Calculated properties

Within DFT-r2SCAN, IrFe<sub>5</sub>Si<sub>2</sub> (R3m) is found to have a formation energy from the elements of -0.30 eV per atom.
Within DFT-HSE06, stannite CdAg<sub>2</sub>GeSe<sub>4</sub> (I-42m) is found to have a lattice thermal conductivity along the most conductive direction at 300 K from the Boltzmann transport equation with HSE06 of 0.95 W/m·K and an increase in lattice thermal conductivity on isotopic purification at 300 K (HSE06) of 0.9 %.
LiInS2 (Pna21) was studied in DFT-r2SCAN, where its κ<sub>L</sub> along a at 300 K (BTE, r2SCAN) equals 6.09 W/m·K, its BTE-calculated b-direction phonon thermal conductivity κ<sub>ph</sub> at 300 K in r2SCAN equals 5.95 W/m·K, its κ<sub>ph</sub> ∥ c (300 K, BTE, r2SCAN) equals 7.25 W/m·K, its thermal-conductivity-weighted median phonon mean free path at 300 K from r2SCAN BTE calculations equals 100.3 nm, its isotopically pure average lattice thermal conductivity at 300 K (r2SCAN, BTE) equals 6.47 W/m·K and its four-phonon scattering fraction for heat-carrying modes at 300 K from the Boltzmann transport equation with r2SCAN equals 11.2 %. When LiInS2 (Pna21) is measured, the thermal conductivity is 0.076 W/(cm K) and the thermal conductivity is 7.6 W/(m K) (along c, 300 K).
Within r²SCAN+rVV10, Y<sub>6</sub>C<sub>2</sub>N (C2/m) is found to have a volume of 22.1 Å³ per atom.
Within linear response in r²SCAN, InZr<sub>3</sub>C<sub>2</sub> (P6<sub>3</sub>/mmc) is found to have a λ of 0.23.
ZrSBr (Pmmn) was studied in rev-vdW-DF2, where its theoretical density equals 4.67 g/cm3, its decomposition energy ΔE<sub>d</sub> (compound minus competing phases) equals -2 meV/atom and its density of states at the Fermi level equals 0.39 per eV per atom.
ZnNd<sub>2</sub>BaS<sub>5</sub> (I4/mcm) was studied in Boltzmann equation in r²SCAN, where its fraction of the phonon thermal conductivity carried by interband tunneling at 300 K (r2SCAN BTE) equals 19.00 %, its ratio of maximum to minimum directional lattice thermal conductivity at 300 K from the Boltzmann transport equation with the r2SCAN functional equals 1.04, its smallest eigenvalue of the κ<sub>L</sub> tensor at 300 K (r2SCAN-BTE) equals 1.37 W/m·K, its mean phonon Γ/ω at 300 K (r2SCAN BTE) equals 3.70 % and its avg. lattice thermal conductivity (LTC) at 300 K with the r2SCAN meta-GGA equals 1.4 W/m·K.
CoFe<sub>6</sub>Si (P4/mmm) was studied in r²SCAN+DMFT at 600 K with a fixed double counting, where its DMFT-calculated visible light transmission (VLT) through a 10 nm metal layer equals 19 %, its band gap in the paramagnetic state (DMFT optics) equals 0.0 eV, its DMFT optical spectral weight below 0.5 eV relative to band theory equals 68 %, its DMFT absorption coefficient at 5000 nm equals 30.8 per μm, its reflectance at a wavelength of 5000 nm from dynamical mean-field theory equals 85 % and its share of incident solar energy absorbed by a flat surface in DMFT equals 33.9 %.
Within DFT-HSE06, BeZn<sub>3</sub>S<sub>4</sub> (R3m) is found to have a calculated minimum direct band gap of 3.83 eV.
Within DFT-r2SCAN, Mn2Cr3O12 (P21/c) is found to have a shear elastic modulus of 28 GPa and a modulus of elasticity in tension of 65 GPa.
Sc<sub>2</sub>SiTe (I4<sub>1</sub>/amd) (temperature: 300, mass of: Te, mass: 28.1) was studied in Boltzmann equation in the hybrid HSE06, with Te's mass set to 28.1 (remark: without scattering by electrons; metallic, and in good metals electrons carry most of the heat; the lattice part leaves out scattering by electrons, so may be too high), where its κ<sub>ph</sub>,b (300 K, HSE06 BTE, modified mass for one atomic species) equals 16.97 W/m·K and its κ<sub>ph</sub> parallel to c at 300 K from the Peierls–Boltzmann equation at the HSE06 level, with one element assigned a different mass equals 12.08 W/m·K.
Within phonons alone in r²SCAN, at 300 K, Ga<sub>3</sub>Y (P6<sub>3</sub>/mmc) is found to have an electron mean free path at 300 K of 11.0 nm and a ρ<sub>ph</sub>(300 K) of 19.06 micro-ohm cm.
Within DFT-r2SCAN, Ba3Sn2O7 (I4/mmm) is found to have a κ<sub>L</sub> along the highest-κ direction at 300 K (r2SCAN, BTE) of 6.25 W/m·K.
NiGa2O4 (Imma) was studied in DFT-HSE06, where its calculated band gap E<sub>g</sub> equals 3.11 eV. In the lab, NiGa2O4 (alloy, Fd-3m) shows a band gap of 3.8 eV (film, spectroscopic ellipsometry).
Al<sub>3</sub>Ta<sub>2</sub>Hf<sub>2</sub> (P6/mmm) was studied in DFT-r2SCAN, where its volume equals 17.7 Å³ per atom.
Zn<sub>5</sub>TeSe<sub>4</sub> (I-4m2) was studied in DFT-r2SCAN, where its theoretical density equals 5.37 g/cm3, its decomposition energy ΔE<sub>d</sub> (compound minus competing phases) equals 15 meV/atom and its E<sub>coh</sub> equals 2.75 eV per atom.